r2SCAN gives Ru₃Zr₂Hf (space group P4/mmm) an atomic volume of 17.2 Å3/atom. PBEsol predicts that NiV₃Ti₂ (space group R3̄m) has an atomic volume of 13.8 Å3/atom. r2SCAN gives FeCuN (space group P4/nmm) (remark: doubtful) an atomic volume of 10.3 Å3/atom. HSE06 gives BaLaTe2 (space group C2/m) an atomic volume of 37.8 Å3/atom. Experiment gives ScPt2Sn (Fm-3m) a volume of 17.28 Å³/atom (diffraction). r2SCAN+D3(BJ)-ATM gives ScPt2Sn (space group P63/mmc) an atomic volume of 18.5 Å3/atom. r2SCAN+SOC predicts that Ag₄ScZr₃ (space group I4mm) has an atomic volume of 20.0 Å3/atom. In experiments on ZnTe (F-43m), the volume is 28.22 Å³/atom (diffraction). rSCAN predicts that ZnTe (space group P6422) has an atomic volume of 25.9 Å3/atom. r2SCAN+D3(BJ)-ATM+SOC predicts that InB₃P₂As₂ (space group P3m1) has an atomic volume of 15.7 Å3/atom.